How well do first-principles methods describe SrCu2Si2 (I4/mmm)?

### Lattice constant c
| source | value | notes |
|---|---|---|
| r2SCAN meta-GGA | 9.915 Å | calculated |
| DFT (PBEsol) | 9.831 Å | calculated |
| lab | 10 Å | ThCr2Si2 type |

### Volume
| source | value | notes |
|---|---|---|
| PET-OMAD-S (machine-learned potential) | 16.83 Å³/atom | calculated |
| DFT (PBEsol) | 16.82 Å³/atom | calculated |
| r2SCANh | 17.26 Å³/atom | calculated |
| r2SCAN+rVV10 | 17.07 Å³/atom | calculated |
| PET-OMat-S (machine-learned potential) | 17.44 Å³/atom | calculated |
| r2SCAN meta-GGA | 17.25 Å³/atom | calculated |
| DFT-LDA | 16.27 Å³/atom | calculated |
| DFT (PBE) | 17.55 Å³/atom | calculated |
| lab | 17.64 Å³/atom | diffraction |

### Lattice constant a
| source | value | notes |
|---|---|---|
| r2SCAN meta-GGA | 4.17 Å | calculated |
| DFT (PBEsol) | 4.144 Å | calculated |
| lab | 4.2 Å | ThCr2Si2 type |